- HAlO2 (space group Cmc21): RS-DDH calculated electronic band gap 9.14 eV
- ordered Ta1.5Nb1.5Pt (space group R32): BLYP (remark: doubtful: it includes the strain energy of another functional's geometry) E_form -0.38 eV per atom
- CdHg2Se3 (space group P3m1): r²SCAN density ρ 7.085 g/cm³, nearest-neighbor distance averaged over all atoms 2.667 angstrom, unit-cell edge length a 4.364 angstrom, length of lattice vector c 10.67 angstrom, avg. NN distance at the Se site (4 neighbors) 2.670 angstrom
- Ta2O5 (space group Cmmm), external pressure of 6 GPa: optPBE-vdW volume 13.8 Å3/atom; vs measured: Ta2O5 (Pmmm) at ambient pressure: volume = 12.73 Å³/atom (diffraction)
- Ga2B6N5P3 (space group P3m1), same cell size and shape as Al2B6N5P3: r²SCAN nearest-neighbor distance averaged over all atoms 1.706 angstrom, avg. 1NN shell distance (Ga site) 1.873 angstrom
- CdSb2 (space group P-3m1): r²SCAN volume 28.2 Å3/atom
- Mo (space group Im-3m), +1% uniaxial strain along [110], other dimensions held: LDA (VWN) N(E) within ~0.2 eV of EF 0.639 states/eV per atom, mean Fermi velocity ⟨vF⟩ 7.803 10⁵ m/s, isotropically averaged Drude plasma energy 8.559 eV, direction-averaged ρλ 6.102 10⁻¹⁶ Ω m²; vs measured: Mo (Im-3m): product of resistivity and mean free path = 7.7 10⁻¹⁶ Ω m² (film, 295 K, by Fuchs' model, Fuchs-Sondheimer fit of resistivity against thickness); unstrained Mo (Im-3m): plasma energy = 5.78 eV (from infrared Drude fit, optical)
- InBSb2 (space group C222): LDA N(E) within ~0.2 eV of EF 0.484 states/eV per atom, mean Fermi velocity ⟨vF⟩ 7.507 10⁵ m/s
- NiPtF6 (space group R-3), (10-10)-plane biaxial strain: +1.5%, cell clamped out of plane: HSE06 lowest optical-branch frequency at the BZ center (negative for an imaginary mode) 122.3 1/cm
- SrCa3S4 (space group P4/mmm), +0.75% uniaxial strain along [110]: BEEF-vdW (remark: without LO-TO splitting) maximum zone-center phonon frequency (no LO-TO splitting) 282 1/cm
- NaAgO2 (space group C2/c): r2SCAN+D3(BJ) low-frequency dielectric constant 7.4
- RbCdIrBr4Cl2 (space group C2), (100) in-plane biaxial strain of +1.2%: PBEsol (remark: without LO-TO splitting) maximum zone-center phonon frequency (no LO-TO splitting) 319 1/cm
- ThCr2Si2-type LaCo2P2, external pressure of 6 GPa: vdW-DF2 lowest optical-branch frequency at the BZ center (negative for an imaginary mode) 108.8 1/cm
- BaCO3 (space group R32), same cell size and shape as SrCO3: HSE06 calculated electronic band gap 6.50 eV
- ordered YTiGe0.5Si0.5 (space group P4mm): PBEsol N(E) within ~0.2 eV of EF 1.075 states/eV per atom, shear modulus (VRH average) 50.69 GPa, Young's modulus E in the Hill approximation 129.1 GPa, elastic stiffness coefficient c11 144.1 GPa, elastic stiffness coefficient c12 85.70 GPa, elastic stiffness coefficient c13 58.30 GPa
- ordered HgBr1.5I0.5 (space group Cm), external pressure of 2 GPa: HSE06+D3 volume 31.1 Å3/atom